PBEsol gives a 2D sheet of NbOS (biaxial in-plane strain ε = -1.2%) (remark: doubtful) a work function of 5.96 eV.
HSE06 predicts that fluorite-type SrCl2 (Fm-3m) has a computed smallest direct gap of 6.739 eV. Experiment gives it a band gap of 7.5 eV (Cl K and L2).
PET-MAD-S 1.6 (machine-learned potential) predicts that CSi3 (P-4m2) has a volume of 14.5 Å³ per atom.
PET-OMat-S (machine-learned potential) predicts that NaLaPI (P4/mmm) has a bulk modulus of 39 GPa.
MACE-MPA-0 (machine-learned potential) predicts that NbMoRu6 (P-6m2) has a shear modulus (Hill average) of 127.8 GPa, a Young's modulus (Hill average) of 334.0 GPa, an elastic constant C11 of 455.0 GPa, an elastic constant C12 of 193.9 GPa, an elastic constant C13 of 194.1 GPa and an elastic constant C33 of 529.8 GPa.
PBE gives Ge2Si3 (R-3m) a volume of 21.6 Å³ per atom.
PBEsol predicts that Zn2STe (P-4m2) (-3% biaxial strain in the (001) plane, other dimensions held) has a computed band gap of 0.90 eV. When unstrained ZnS0.5Te0.5 (alloy) is measured, the band gap is 2.36 eV.
PBE+D3(BJ) gives Ga2NAs (R3m) (on the lattice of Ga2NP) a density of states within about 0.2 eV of the Fermi level of 0.122 states/eV per atom.
PBE+D3 predicts that CsPbCl3 (Pm-3m) (on the lattice of CsHgCl3) has a bulk modulus of 53 GPa. Experimentally, unstrained CsPbCl3 (cubic perovskite, Pm-3m) has a bulk modulus of 20.5 GPa (323 K, adiabatic, from single-crystal constants, pulse ultrasonic elastic constants).
r²SCAN gives RbLuAsI (R3m) (at 4 GPa) a hole mass (harmonic mean over directions) of 0.876 m_e.
PBE predicts that ZrTi4N5 (R-3m) (+0.8% biaxial strain in the (10-10) plane) has a density of states within about 0.2 eV of the Fermi level of 0.433 states/eV per atom, an energy relative to the unstrained cell of 2.074 meV/atom and a mean in-plane stress, positive in tension of 4.211 GPa.
r²SCAN predicts that PbMg2SeTe2 (Imm2) (uniaxial strain ∥ [010]: -1%) has a lattice constant a of 4.498 Å, a lattice constant b of 4.669 Å, a lattice constant c of 20.16 Å, a density of 4.627 g/cm³, a mean distance to the nearest neighbour of 2.760 Å and a shortest distance from Te to its first shell of neighbours of 2.779 Å.
PET-OMAD-S (machine-learned potential) gives HfMoCP (P3m1) a bulk modulus of 212 GPa.
PBEsol predicts that Nb2TiWO8 (Cm) has a volume of 12.4 Å³ per atom.
PBEsol predicts that CaCoSi2O6 (C2/c) (spins ferromagnetic) has a volume of 11.0 Å³ per atom. When CaCoSi2O6 (C2/c) is measured, the volume is 11.09 Å³/atom (diffraction).
PBE predicts that Ba2SnTiO6 (P4/mmm) (initialized in the P4/mmm phase) has a lattice constant a of 5.784 Å, a lattice constant c of 4.113 Å, a density of 6.484 g/cm³, a mean distance to the nearest neighbour of 2.189 Å and a shortest distance from Sn to another atom of 2.056 Å.
r²SCAN gives YAlO3 (Pnma) an energy relative to the Pm-3m structure of -119.6 meV/atom.
PBE+D3(BJ) gives cubic Rb2S (remark: without LO-TO splitting) a top optical phonon of 148 cm⁻¹.
PBEsol predicts that Au3In3N2Sb2 (P4mm) (at 0.5 GPa) has a computed band gap of 0.00 eV.
RPBE+SOC gives SnGe13 (Cm) a computed band gap of 0.00 eV.
PBEsol predicts that RuW2NbO8 (Cmmm) has a volume of 11.0 Å³ per atom.
PBE gives ZrCuSi2 (P4/nmm) a lattice constant a of 3.710 Å, a lattice constant c of 9.078 Å, a density of 5.608 g/cm³, a mean distance to the nearest neighbour of 2.554 Å, a shortest distance from Zr to its first shell of neighbours of 2.761 Å and a longest distance from Zr to its first shell of neighbours of 3.040 Å.
SevenNet-l3i5 (machine-learned potential) predicts that rutile NbO2 (at 8 GPa) has a volume of 11.8 Å³ per atom. In experiments on NbO2 (I41/a) at ambient pressure, the volume is 11.72 Å³/atom (diffraction).
BLYP predicts that GeHfO4 (Cmmm) has a volume of 11.7 Å³ per atom. Experiment gives GeHfO4 (I41/a) a volume of 10.34 Å³/atom (diffraction).
WC gives ScIn2GaN4 (P3m1) ((0001) plane strained biaxially by +1.2%) a computed smallest direct gap of 0.822 eV.
LDA gives CSiO4 (P-6m2) (remark: doubtful) a hole mass (harmonic mean over directions) of 1.868 m_e.
r²SCAN gives FeCoNi (I4mm) ((100) plane strained biaxially by +2%, remaining dimensions unchanged) a net moment of 1.81 μB per atom. Experiment gives unstrained Fe0.3333Co0.3333Ni0.3333 (alloy, Fm-3m) a saturation moment per atom of 1.7 μB (5 K, SQUID magnetometry).
AM05 gives Bi3Sb (Cm) (remark: doubtful) a density of states within about 0.2 eV of the Fermi level of 0.084 states/eV per atom.
optB88-vdW predicts that brannerite-type ZnV2O6 ((001) plane strained biaxially by -1.6%) has a computed smallest direct gap of 2.315 eV. In the lab, unstrained ZnV2O6 (C2/m) shows a smallest direct gap of 2.6 eV (powder, diffuse reflectance).
PBEsol gives Hf3ZrO8 (P-4m2) (at 12 GPa) a hole mass (harmonic mean over directions) of 1.114 m_e.
HSE06 predicts that Cu2CdSnO4 (P-3m1) ((0001) plane strained biaxially by +1.5%, remaining dimensions unchanged) has a computed band gap of 0.00 eV.
HSE06 gives ScSbSeTe2 (P2_1/m) ((001) plane strained biaxially by -4.5%) a computed smallest direct gap of 1.378 eV.